Simulation summary

| Crystal | Space group | Case | Method | Remark | Result | experiment |
|---|---|---|---|---|---|---|
| Sc2CrN3 | C2/m | - | DFT-LDA | - | largest local spin magnetic moment μ_spin 2.317 μ_B | - |
| FrMnCl3 | P6_3/mmc, No. 194 | - | HSE06 hybrid DFT | not the ground state | largest local spin magnetic moment μ_spin 4.615 μ_B | - |
| MnPtCl6 | R-3, No. 148 | - | DFT (PBEsol) | doubtful: two programs disagree under PBEsol | largest local spin magnetic moment μ_spin 4.106 μ_B | - |
| ZrMn2O6 | P-31m, No. 162 | at 10 GPa | r2SCAN meta-GGA | not the ground state | largest local spin magnetic moment μ_spin 2.574 μ_B | - |
| Mg2MnHgTe4 | P3m1 | on the lattice of Mg2CdHgTe4 | WC | - | largest local spin magnetic moment μ_spin 4.702 μ_B | - |
| MnHfF6 | R-3 | - | AM05 | - | largest local spin magnetic moment μ_spin 4.624 μ_B | - |
| VPd3 | Pm-3m | - | r2SCAN meta-GGA | not the ground state | largest local spin magnetic moment μ_spin 1.694 μ_B | - |
| CdMnCr4Se8 | F-43m, No. 216 | - | HSE06 hybrid DFT | - | largest local spin magnetic moment μ_spin 4.528 μ_B | - |
| BaMnWO6 | P312, No. 149 | +2% uniaxial strain along [11-20], other dimensions held | WC | - | largest local spin magnetic moment μ_spin 2.661 μ_B | - |
| half-Heusler ErPtBi | - | - | r2SCAN meta-GGA | - | largest local spin magnetic moment μ_spin 2.841 μ_B | - |
| MnBeZn2O4 | I-42m, No. 121 | -1.6% uniaxial strain along [110] | r2SCAN+rVV10 | - | largest local spin magnetic moment μ_spin 4.153 μ_B; elastic strain energy 1.170 meV per atom; tension-positive uniaxial stress -2.229 GPa | - |
| LiFeCl4 | I-4, No. 82 | - | PBEsol+U | - | largest local spin magnetic moment μ_spin 3.886 μ_B | - |
| CaNi4O8 | R-3m, No. 166 | -1.5% uniaxial strain along [0001] | r2SCAN meta-GGA | - | largest local spin magnetic moment μ_spin 1.687 μ_B; elastic strain energy 1.039 meV per atom; tension-positive uniaxial stress -1.862 GPa | - |
| AgNi2AlO4 | I-42m, No. 121 | +2.4% biaxial strain in the (110) plane | BEEF-vdW | - | largest local spin magnetic moment μ_spin 1.522 μ_B; elastic strain energy 5.911 meV per atom; average in-plane normal stress (+ tensile, − compressive) 3.430 GPa | - |
| ilmenite nickel titanate | R-3, No. 148 | +1.5% uniaxial strain along [1-100] | DFT (PBEsol) | not the ground state | largest local spin magnetic moment μ_spin 1.507 μ_B; elastic strain energy 1.513 meV per atom; tension-positive uniaxial stress 3.315 GPa | unstrained NiTiO3 (R-3): ordered moment = 2.25 μB (for Ni) |
| MoTe3S8 | R-3m, No. 166 | - | HISS | - | largest local spin magnetic moment μ_spin 1.868 μ_B | - |
| LaNiO4 | P-1, No. 2 | -1% uniaxial strain along [001] | HSE06 hybrid DFT | - | largest local spin magnetic moment μ_spin 0.880 μ_B; elastic strain energy 0.561 meV per atom; tension-positive uniaxial stress -1.297 GPa | - |
| Cs2MoOF5 | I4mm, No. 107 | - | TASK | - | largest local spin magnetic moment μ_spin 0.976 μ_B | - |
| Ba2IrZnO6 | Fm-3m | -1% biaxial strain in the (001) plane | SCAN+rVV10 | not the ground state | largest local spin magnetic moment μ_spin 1.502 μ_B | - |
| MgV2F6 | C2/m, No. 12 | - | HSE06+D3(BJ) | not the ground state | largest local spin magnetic moment μ_spin 2.437 μ_B | - |
| CdIrF6 | R-3, No. 148 | - | PBEsol+SOC | - | largest local spin magnetic moment μ_spin 0.204 μ_B; magnitude of the largest atomic orbital magnetic moment 0.462 μ_B | - |
| CsLiMnTe2 | I-4m2, No. 119 | +1.6% biaxial strain in the (001) plane | r2SCAN meta-GGA | not the ground state | largest local spin magnetic moment μ_spin 4.567 μ_B; elastic strain energy 2.181 meV per atom; average in-plane normal stress (+ tensile, − compressive) 0.647 GPa | - |
| CaFeOS | P21 | - | PBE0 | - | largest local spin magnetic moment μ_spin 3.505 μ_B | - |
| hexagonal gadolinium oxide | P-3m1, No. 164 | +1.12% shear strain between [1-100] and [0001] | r2SCAN meta-GGA | - | largest local spin magnetic moment μ_spin 6.906 μ_B; elastic strain energy 0.446 meV per atom; shear stress 0.899 GPa | - |
| PbRuTeO6 | P312, No. 149 | at 10 GPa | r2SCAN meta-GGA | - | largest local spin magnetic moment μ_spin 1.222 μ_B | - |
| IrPdO4 | Cmmm, No. 65 | +0.75% biaxial strain in the (001) plane | M06-SX | - | largest local spin magnetic moment μ_spin 0.754 μ_B | - |
| CuMn2As2O8 | P-1, No. 2 | - | r2SCAN+rVV10 | - | largest local spin magnetic moment μ_spin 4.300 μ_B | - |
| Sr2CrNbO6 | C2/m, No. 12 | - | TASK | not the ground state | largest local spin magnetic moment μ_spin 2.793 μ_B | - |
| CrGaNbVO8 | Cm, No. 8 | - | B3PW91 | - | largest local spin magnetic moment μ_spin 2.839 μ_B | - |
| orthorhombic gadolinium scandate | - | -1% uniaxial strain along [001] | HSE06 hybrid DFT | - | largest local spin magnetic moment μ_spin 6.928 μ_B; elastic strain energy 0.905 meV per atom; tension-positive uniaxial stress -2.299 GPa | - |
| EuC2 (europium dicarbide) | I4/mmm, No. 139 | - | HSE12s | - | largest local spin magnetic moment μ_spin 6.919 μ_B | - |
| CuAgCoBr4 | I-4 | -1.5% uniaxial strain along [110] | r2SCAN+rVV10 | - | largest local spin magnetic moment μ_spin 2.492 μ_B; elastic strain energy 0.234 meV per atom; tension-positive uniaxial stress -0.187 GPa | - |